Calculated properties

| Compound | Symmetry | Case | Theory | Remark | Calculated direct band gap [eV] | measured |
|---|---|---|---|---|---|---|
| La₃YO₆ | Pm | -1.5% (001) biaxial strain | PBEsol | - | 3.855 | - |
| TiPtSi | F4̄3m | - | HSE06 | - | 2.625 | - |
| GeSi₂N₄ | Pm | under uniaxial strain of -1% in the [001] direction | r²SCAN+D3(BJ) | - | 4.044 | - |
| SnGe₇Se₈ | Cm | under uniaxial strain of +2% in the [100] direction | LDA | - | 0.777 | - |
| wurtzite magnesium oxide | P6₃mc | - | WC | - | 3.375 | MgO (rock-salt, Fm-3m): band gap 7.8 eV (approximate) |
| tetragonal perovskite BTO | - | under uniaxial strain of -2.4% in the [110] direction | HSEsol | - | 3.658 | unstrained BaTiO3 (P4mm): smallest direct gap 3.05 eV (298 K, optical absorption) |
| In2AlGaO6 | R3 | at 12 GPa | HSE06@PBE | - | 4.152 | - |
| YAl₅N₆ | P3̄m1 | under an applied pressure of 4 GPa | LDA | doubtful: the gap is so narrow that the bands may be crossed or inverted | 1.065 | - |
| α-vanadium(V) oxide | Pmmn | - | r²SCANh | - | 3.210 | smallest direct gap 2.3 eV (powder, diffuse reflectance) |
| delta-HAlO₂ | Pmn2₁ | - | HSE06@PBE | - | 7.818 | - |
| SiSn | Imm2 | - | B3LYP | - | 0.723 | - |
| InGa₅N₆ | Cm | (001) in-plane biaxial strain of +4.5%, no out-of-plane cell relaxation | HSE06@PBE | - | 1.821 | - |